First-principles data

formula, symmetry, case, method, remark, highest phonon wavenumber at q = 0 (without LO–TO splitting) [1/cm], measured
tetragonal Ni2CuGa, "P4/mmm, no. 123", "+2.25% shear, axes [110] and [001]", PET-OMat-S (machine-learned potential), without LO-TO splitting, 271, -
3R-TaS2, R3m, "+2% biaxial strain in the (0001) plane, other dimensions held", rev-vdW-DF2, without LO-TO splitting, 394, "unstrained TaS2 (2H, P63/mmc): highest zone-centre phonon 404 cm⁻¹ (single crystal, 300 K, Raman spectroscopy)"
Sr2InO3H, I4mm, -, MACE-MPA-0 (machine-learned potential), without LO-TO splitting, 921, -
trigonal Cs2LiRhF6, "P-3m1, no. 164", -, DFT (r2SCAN), without LO-TO splitting, 550, -
tetragonal ordered Ta0.5Nb0.5SiAs, "P4mm, no. 99", -, hybrid DFT (HSE06), without LO-TO splitting, 426, -
Ti2CoGe, F-43m, -, SevenNet-0 (machine-learned potential), without LO-TO splitting, 215, -
tetragonal AgIn2AsS2, "I-4m2, no. 119", under 4 GPa, DFT (r2SCAN), without LO-TO splitting, 317, -
rhombohedral ordered Al0.5Sc0.25Ga0.25N, "R3m, no. 160", -, DFT-PBEsol, without LO-TO splitting, 746, -